DFT results

According to PBE, YTaO4 (P-4m2) (at 9 GPa) has a lattice constant a of 3.547 Å, a lattice constant c of 5.304 Å, a density of 8.309 g/cm³, a mean distance to the nearest neighbour of 2.097 Å, a shortest distance from O to its first shell of neighbours of 2.025 Å and a longest distance from O to its first shell of neighbours of 2.544 Å. Experimentally, YTaO4 (phase not stated) at ambient pressure has a density of 7.5 g/cm³ (Nb-activated phosphor).

According to PBE, orthorhombic ScTiN2 (scandium titanium nitride) (Pmmn) (-2% uniaxial strain along [010]) has a lattice constant a of 3.092 Å, a lattice constant b of 4.294 Å, a lattice constant c of 6.222 Å, a density of 4.857 g/cm³, a mean distance to the nearest neighbour of 2.142 Å and a shortest distance from Sc to its first shell of neighbours of 2.148 Å.

According to SevenNet-l3i5 (machine-learned potential), cubic NaBaLaTeO6 (F-43m) has a formation energy of -2.17 eV per atom.

According to MS2, orthorhombic Ga2AlAsSb2 (Imm2) (-3% biaxial strain in the (001) plane) has a volume of 25.6 Å³ per atom.

At the GFN1-xTB (tight binding) level, monoclinic PdNi3Si4 (palladium nickel silicide) (Pm) (+3.6% uniaxial strain along [001]) (remark: doubtful: it relaxed to a cell whose proportions differ from the given one's by over 8%) shows an energy relative to the unstrained cell of 3.946 meV/atom and a uniaxial stress, positive in tension of 2.244 GPa.

At the GFN1-xTB (tight binding) level, PbSi11 (Cm) shows a lowest optical phonon at the zone centre (negative if imaginary) of 37.60 cm⁻¹.

At the PBEsol level, rhombohedral sodium tetrachloroindate (R-3m) shows a volume of 23.6 Å³ per atom.

According to PBEsol, rhombohedral Zn2InAl3O8 (zinc indium aluminum oxide) (R-3m) (on the lattice of Zn2GaAl3O8) has a mean distance to the nearest neighbour of 1.917 Å and a mean distance from the In site to its 6 nearest neighbours of 2.082 Å.

At the PET-OMat-S+D3(BJ) (machine-learned potential) level, Al6TeO12 (R-3) (remark: without LO-TO splitting) shows a highest zone-center phonon frequency of 792 cm⁻¹.

According to GFN1-xTB (tight binding), hexagonal titanium disulphide (P6_3/mmc) (-1% uniaxial strain along [0001]) (remark: doubtful: it relaxed to a cell whose proportions differ from the given one's by over 8%) has a volume of 16.9 Å³ per atom. Experimentally, unstrained TiS2 (C2/m) has a volume of 39.12 Å³/atom (diffraction).

According to PBEsol, monoclinic Zr2TiPtSi4 (zirconium titanium platinum silicide) (Pm) (-3% biaxial strain in the (001) plane, other dimensions held) (remark: doubtful: the average over energy may be far from the value at the Fermi level itself, and can even change the other way) has a density of states within about 0.2 eV of the Fermi level of 0.498 states/eV per atom.

According to PBEsol, tetragonal Ba2ZrTiO6 (barium zirconium titanium oxide) (P4/mmm) (-1% uniaxial strain along [110]) has a lattice constant a of 5.727 Å, a lattice constant c of 4.111 Å, a density of 6.277 g/cm³, a mean distance to the nearest neighbour of 2.168 Å, a shortest distance from Ti to its first shell of neighbours of 1.945 Å and a longest distance from Ti to its first shell of neighbours of 2.055 Å.

According to RPBE+D3, tetragonal AlBN2 (P-4m2) (+2% biaxial strain in the (110) plane, other dimensions held) has a mean electron effective mass of 0.42 electron masses.

According to revPBE+D3(BJ), hexagonal In4SeS3 (P-6m2) (remark: doubtful: it includes the strain energy of another functional's geometry) has a formation energy of -0.56 eV per atom.

According to PBEsol, InBiS2 (P-6m2) has a formation energy of -0.12 eV per atom.

According to PET-OMat-S (machine-learned potential), orthorhombic MnFePtNi intermetallic (Pmmm) (-1.2% biaxial strain in the (001) plane) has an energy relative to the unstrained cell of 3.566 meV/atom and a mean in-plane stress, positive in tension of -4.518 GPa.